{"formula": "Rb3Se4V", "sg": "Pnma, orthorhombic", "case": "(120) face", "xc": "r2SCAN+rVV10", "E_surf [J m-2]": 0.3}
{"formula": "As3Pt10Te17", "sg": "P1, triclinic", "xc": "r2SCAN meta-GGA", "shear modulus [GPa]": 28, "Young's modulus [GPa]": 70}
{"formula": "F24In3Li2NaRh4", "sg": "R-3, rhombohedral", "xc": "r2SCAN meta-GGA", "shear modulus [GPa]": 25, "Young's modulus [GPa]": 62}
{"formula": "CaGaGeTe2Y", "sg": "R-3m, rhombohedral", "xc": "r2SCAN+rVV10", "E_f [eV per atom]": -1.1}
{"formula": "scheelite-type hafnium silicate", "sg": "I41/a, tetragonal", "xc": "r2SCAN meta-GGA", "mass density [g/cm^3]": 7.71, "energy relative to the most stable decomposition products [meV/atom]": 71, "cohesive energy [eV per atom]": 7.11, "experiment": "density 7.76 g/cm³ (scheelite type)"}
{"formula": "Bi2Mg", "sg": "C2/m, monoclinic", "xc": "r2SCAN+rVV10", "E_f [eV per atom]": 0.0}
{"formula": "Al3NiPt2", "sg": "P-3m1, trigonal", "case": "(11-20) face, sites: 1", "xc": "RPA, on RPBE's structures", "adsorption energy ΔE_ads of H at the random-phase approximation (RPA) level [eV]": -0.04}
{"formula": "BiGaSe3", "sg": "Ama2, orthorhombic", "case": "(010) face", "xc": "band alignment in G0W0 (on r2SCAN's bands)", "ionisation energy of the most stable surface (G₀W₀) [eV]": 6.67, "G0W0 electron affinity [eV]": 4.63}
{"formula": "Na17CaMg18RhBi17", "sg": "P4mm", "xc": "r2SCAN+rVV10", "remark": "the magnetic order is undecided", "magnetic moment [μB/atom]": 0.0}
{"formula": "C17CsNb30O6", "sg": "C2/m, monoclinic", "xc": "r2SCAN meta-GGA", "magnetic moment [μB/atom]": 0.0}
{"formula": "SiZr3", "sg": "P42/n, tetragonal", "xc": "r2SCAN meta-GGA", "K0 [GPa]": 117}
{"formula": "In2SiO4F2", "sg": "Pnma", "xc": "r2SCAN meta-GGA", "computed E_gap [eV]": 3.3}
{"formula": "Ca3SbBO3", "sg": "P63/mmc", "case": "(11-24) surface", "xc": "r2SCAN meta-GGA", "E_surf [J m-2]": 0.9}
{"formula": "ErK5Mo4O16", "sg": "C2/c, monoclinic", "xc": "r2SCAN meta-GGA", "remark": "4f levels left out", "computed E_gap [eV]": 4.4}
{"formula": "InGaTiO5", "sg": "Pnma", "xc": "HSE06 hybrid DFT", "computed E_gap [eV]": 4.1}
{"formula": "Ag4AsCd2In7Li6S16Se4", "sg": "I-4, tetragonal", "xc": "DD-r2SCANH with spin-orbit coupling", "computed E_gap [eV]": 1.1}
{"formula": "ordered Cs0.5K0.5Se", "sg": "Pmc21, orthorhombic", "xc": "HSE06 hybrid DFT", "computed direct band gap [eV]": 2.27, "bandgap calculated with spin–orbit coupling (SOC) [eV]": 2.16}
{"formula": "CeCs2F6Li", "sg": "Fm-3m, cubic", "xc": "r2SCAN+U", "mass density [g/cm^3]": 4.90, "energy relative to the most stable decomposition products [meV/atom]": 50}
{"formula": "Ba8Cu6I2O15", "sg": "Fm-3m", "xc": "r2SCAN+U", "K0 [GPa]": 93}
{"formula": "Ge11Sc16Se", "sg": "P-4, tetragonal", "xc": "r2SCAN meta-GGA", "shear modulus [GPa]": 51, "Young's modulus [GPa]": 127}
{"formula": "Al9InMg5Te20", "sg": "I-4, tetragonal", "xc": "the study of doping limits (r2SCAN+rVV10, against HSE06's band edges)", "n-type Fermi-level pinning position below the conduction band edge [eV]": 0.92, "p-type doping limit above the VBM [eV]": 1.12, "lower of the n-type and p-type doping limits [eV]": 0.92}
{"formula": "AlOZr3", "sg": "Cmcm, orthorhombic", "case": "(010) face", "xc": "r2SCAN meta-GGA", "E_surf [J m-2]": 1.6}
{"formula": "ordered Mg0.5Zn0.5O", "sg": "I41/amd, tetragonal", "xc": "G0W0 with the Bethe-Salpeter equation (from r2SCAN)", "remark": "estimated for the indirect exciton, with the direct one at 5.35 eV", "computed optical gap E_opt from G_0W_0 plus the Bethe-Salpeter equation [eV]": 4.18, "experiment": "Mg0.5Zn0.5O (alloy, P63mc): band gap 4.5 eV (film)"}
{"formula": "BInPd8", "sg": "P3m1, trigonal", "xc": "DFT (PBEsol)", "shear modulus [GPa]": 56, "Young's modulus [GPa]": 152}
{"formula": "Ga2GeMgO6", "sg": "R3, rhombohedral", "case": "start: r²SCAN", "xc": "GW (G0W0 from r2SCAN)", "computed E_gap [eV]": 5.6}
{"formula": "magnesium germanium arsenide (MgGeAs2)", "sg": "I-42d, tetragonal", "xc": "HSE06 with spin-orbit coupling", "difference between the direct and fundamental band gaps (HSE06+SOC) [eV]": 0.00, "HSE06 band gap reduction due to spin-orbit coupling [eV]": 0.06}
{"formula": "Cs8FH7S4Se3", "sg": "Pm, monoclinic", "xc": "r2SCAN+rVV10", "shear modulus [GPa]": 9, "Young's modulus [GPa]": 22}
{"formula": "Cu2Mg12Zn7", "sg": "P-3, trigonal", "xc": "r2SCAN meta-GGA", "computed E_gap [eV]": 0.0}
{"formula": "Cl2La2O7Ta2", "sg": "C2/m, monoclinic", "xc": "HSE06 hybrid DFT", "computed direct band gap [eV]": 4.58}
{"formula": "B14Ca6O42TcZr7", "sg": "R-3, rhombohedral", "xc": "r2SCAN meta-GGA", "shear modulus [GPa]": 57, "Young's modulus [GPa]": 148}
{"formula": "F6GaNaRb2", "sg": "Fm-3m, cubic", "case": "(100) face", "xc": "r2SCAN meta-GGA", "E_surf [J m-2]": 0.5}
{"formula": "AlCuMg8Se16Zn6", "sg": "I-42m, tetragonal", "xc": "r2SCAN meta-GGA", "energy relative to the most stable decomposition products [meV/atom]": 31}